Computed values

Q: What does PBEsol give for AgCrO2 [C2/m] (-3% biaxial strain in the (100) plane)?
A: The lattice constant a is 5.062 Å, the lattice constant b is 2.876 Å, the lattice constant c is 6.242 Å, the density is 7.121 g/cm³, the mean distance to the nearest neighbour is 1.982 Å and the shortest distance from Ag to its first shell of neighbours is 2.075 Å.
In experiments on unstrained AgCrO2 (R-3m), the density is 6850 kg/m³.

Task: estimate the r2SCAN result for a 2D slab of WMoS4.
Answer: lattice constant a 3.183 Å, lattice constant b 11.03 Å, mean distance to the nearest neighbour 2.406 Å, height between the outermost atoms 3.117 Å, shortest distance from W to its first shell of neighbours 2.401 Å and longest distance from W to its first shell of neighbours 2.411 Å

Q: What does rVV10 give for ZnSiSe3 [Cm] (at 1.5 GPa)?
A: The lattice constant a is 14.41 Å, the lattice constant b is 3.599 Å, the lattice constant c is 9.038 Å, the density is 4.700 g/cm³ and the mean distance to the nearest neighbour is 2.392 Å.

Task: estimate the PBE result for chalcopyrite CuGaSe2 [I-42d] (+1.5% biaxial strain in the (001) plane).
Answer: lattice constant a 5.757 Å, lattice constant c 11.07 Å, density 5.272 g/cm³, mean distance to the nearest neighbour 2.453 Å, shortest distance from Ga to its first shell of neighbours 2.479 Å and longest distance from Ga to its first shell of neighbours 2.479 Å
As measured, unstrained CuGaSe2 (chalcopyrite, I-42d) has a = 5.61 Å (300 K) and a density of 5.56 g/cm³.

Task: estimate the PBE result for Ag2Cu3NiSn2 [Pm] (-1.2% biaxial strain in the (001) plane).
Answer: lattice constant a 4.964 Å, lattice constant b 4.406 Å, lattice constant c 5.794 Å, density 9.210 g/cm³, mean distance to the nearest neighbour 2.655 Å and shortest distance from Cu to its first shell of neighbours 2.589 Å

Q: What does PBE give for SnSi3Ge4 [Cm] (-0.8% biaxial strain in the (001) plane)?
A: The lattice constant a is 13.24 Å, the lattice constant b is 8.026 Å, the lattice constant c is 9.656 Å, the density is 4.380 g/cm³, the mean distance to the nearest neighbour is 2.443 Å and the shortest distance from Si to its first shell of neighbours is 2.392 Å.

Q: What does PBEsol give for famatinite Cu3SbS4 [I-42m]?
A: The lattice constant a is 5.343 Å, the lattice constant c is 10.65 Å, the density is 4.814 g/cm³ and the mean distance to the nearest neighbour is 2.289 Å.
As measured, it has a = 5.385, c = 10.754 Å (diffraction) and a density of 4.687 g/cm³ (famatinite, 298 K, mineral, pycnometric).

Q: What does PBE give for FeCuB [Fdd2]?
A: The lattice constant a is 8.175 Å, the lattice constant b is 9.407 Å and the lattice constant c is 6.223 Å.

Task: estimate the PBEsol result for BaMn2As2 [I4/mmm] (-1% biaxial strain in the (001) plane).
Answer: lattice constant a 3.970 Å, lattice constant c 13.14 Å, density 6.366 g/cm³, mean distance to the nearest neighbour 2.628 Å, shortest distance from Mn to its first shell of neighbours 2.442 Å and longest distance from Mn to its first shell of neighbours 2.442 Å
In the lab, unstrained BaMn2As2 (tetragonal ThCr2Si2-type, I4/mmm) shows a = 4.169, c = 13.473 Å (single crystal, 293 K, single-crystal x-ray diffraction).

Task: estimate the r2SCAN result for SrMnSbF [P4/nmm].
Answer: lattice constant a 4.325 Å, lattice constant c 9.480 Å, density 5.305 g/cm³, mean distance to the nearest neighbour 2.631 Å, shortest distance from Mn to its first shell of neighbours 2.741 Å and longest distance from Mn to its first shell of neighbours 3.058 Å

Task: estimate the PBE result for Si5C2Ge3 [I-4m2].
Answer: lattice constant a 3.571 Å, lattice constant c 25.98 Å, density 3.833 g/cm³, mean distance to the nearest neighbour 2.155 Å, shortest distance from Si to its first shell of neighbours 2.039 Å and longest distance from Si to its first shell of neighbours 2.326 Å

Q: What does PBE+U give for Cs3LaV2O8 [P21/m]?
A: The lattice constant a is 8.405 Å, the lattice constant b is 6.289 Å, the lattice constant c is 10.46 Å and the β of the conventional cell is 90.90 °.